Compound	Symmetry	Case	Theory	Result	lab value
Sc4HfZrCo6	I4/mmm	-	DFT (r2SCAN)	cell parameter a 4.465 Å; lattice parameter c 18.97 Å; ρ_calc 7.054 g/cm^3; mean nearest-neighbour distance 2.713 Å	-
Cd4HgSe5	R3m	at 4 GPa	hybrid DFT (HSE06)	cell parameter a 4.254 Å; lattice parameter c 52.03 Å; ρ_calc 6.385 g/cm^3; mean nearest-neighbour distance 2.602 Å; min. Cd–1NN distance 2.600 Å; maximum first-shell Cd–neighbour separation r_max 2.604 Å	-
monoclinic Si₅C₄Ge	No. 8	-	DFT (r2SCAN)	cell parameter a 10.78 Å; unit-cell edge length b 3.175 Å; lattice parameter c 8.001 Å; ρ_calc 3.628 g/cm^3; mean nearest-neighbour distance 1.940 Å; β (conventional cell) 119.2 deg	-
rhombohedral Zn₂Mg₃S₃Se₂	No. 160	under an applied pressure of 2 GPa	DFT (r2SCAN)	cell parameter a 3.969 Å; lattice parameter c 48.53 Å; ρ_calc 3.445 g/cm^3; mean nearest-neighbour distance 2.383 Å; min. Zn–1NN distance 2.316 Å; maximum first-shell Zn–neighbour separation r_max 2.438 Å	-
tetragonal Sn₂LaSb	No. 123	-	DFT (r2SCAN)	cell parameter a 4.679 Å; lattice parameter c 5.118 Å; ρ_calc 7.380 g/cm^3; mean nearest-neighbour distance 3.309 Å	-
Sn6Si3Ge	R3m	-	DFT (r2SCAN)	cell parameter a 4.347 Å; lattice parameter c 53.29 Å; ρ_calc 4.965 g/cm^3; mean nearest-neighbour distance 2.591 Å; min. Sn–1NN distance 2.593 Å; maximum first-shell Sn–neighbour separation r_max 2.845 Å	-
tetragonal Si₄C₃Ge	No. 121	ε_[110] = -0.5%, uniaxial	hybrid DFT (HSE06)	cell parameter a 4.645 Å; lattice parameter c 9.214 Å; ρ_calc 3.692 g/cm^3; mean nearest-neighbour distance 1.960 Å; min. Si–1NN distance 1.906 Å; maximum first-shell Si–neighbour separation r_max 1.961 Å	-
rhombohedral Ga₅In₃P₂As₆	No. 160	-	DFT (r2SCAN)	cell parameter a 4.084 Å; lattice parameter c 80.46 Å; ρ_calc 5.164 g/cm^3; mean nearest-neighbour distance 2.471 Å; min. In–1NN distance 2.555 Å; maximum first-shell In–neighbour separation r_max 2.638 Å	-
fluorite-type In₂Au	-	-	DFT (r2SCAN)	cell parameter a 6.566 Å; ρ_calc 10.01 g/cm^3; mean nearest-neighbour distance 2.843 Å	a = 6.515 Å (fluorite type), density 10.3 g/cm³
orthorhombic Cu2GeSe3	Imm2	-	DFT (r2SCAN)	cell parameter a 3.987 Å; unit-cell edge length b 11.72 Å; lattice parameter c 5.538 Å; ρ_calc 5.602 g/cm^3; mean nearest-neighbour distance 2.386 Å	a = 5.589, c = 5.485 Å (298 K, on the paper's own axes), density 5.57 g/cm³
D022 Ni₃Ta	No. 139	-	DFT (r2SCAN)	cell parameter a 3.598 Å; lattice parameter c 7.419 Å; ρ_calc 12.35 g/cm^3; mean nearest-neighbour distance 2.544 Å	a = 3.627, c = 7.455 Å (diffraction)
La6MoO12	R-3	at 8 GPa	DFT (r2SCAN)	cell parameter a 10.11 Å; lattice parameter c 9.754 Å; ρ_calc 6.466 g/cm^3; mean nearest-neighbour distance 2.161 Å; min. Mo–1NN distance 1.931 Å; maximum first-shell Mo–neighbour separation r_max 1.931 Å	-